How well do first-principles methods describe Cu2MnIn (Fm-3m)?

Net moment: calculated: revPBE+D3 0.917 μB/atom; PBE0 1.055 μB/atom; SCAN 1.012 μB/atom; r2SCAN 1.005 μB/atom; PBEsol 0.914 μB/atom; rVV10 0.91 μB/atom; AM05 0.92 μB/atom; HSE06 1.072 μB/atom; B3LYP 1.052 μB/atom; vdW-DF-cx 0.917 μB/atom; RPBE 0.965 μB/atom; PBE 0.935 μB/atom; BLYP 0.935 μB/atom; LDA 0.896 μB/atom | experiment: 1 μB (saturation moment per atom); 0.988 μB (saturation moment per atom, L2_1); 1.01 μB (saturation moment per atom, L2_1 (Heusler), per Mn atom, from saturation magnetisation at 0 K, magnetic measurements)
Density: calculated: PBE 8.243 g/cm³; PBEsol 8.718 g/cm³; r2SCAN 8.39 g/cm³ | experiment: 8.24 g/cm³ (Heusler)
Volume: calculated: PBEsol 14.11 Å³/atom; PBE 14.93 Å³/atom; PBE0 15.35 Å³/atom; PW91 14.92 Å³/atom; LDA 13.5 Å³/atom; r2SCAN 14.69 Å³/atom; revTPSS 14.13 Å³/atom; rVV10 15.06 Å³/atom; r2SCAN0 15.27 Å³/atom; vdW-DF3-opt2 14.5 Å³/atom; LAK 15.69 Å³/atom; BLYP 15.83 Å³/atom; vdW-DF2 16.4 Å³/atom; HSE06 15.46 Å³/atom | experiment: 14.80 Å³/atom (diffraction); 15.02 Å³/atom (diffraction)